Calculated properties

compound, symmetry, system, method, calculated Eg [eV], expt.
In₃NaSb₂Te₂, P4̄m2, -, r2SCAN0, 1.65, -
As₃In₅P₂, Cm, at 1.5 GPa, r2SCAN0, 1.80, "As3In5P2 (alloy, F-43m): band gap = 0.79 eV (film, 77 K, photoluminescence)"
LiS (lithium persulfide), P1̄, lattice parameters set to LiSe values, HSE06, 2.99, -
HfTi2Rh2NiAl3, Amm2, -, HSE06, 0.00, -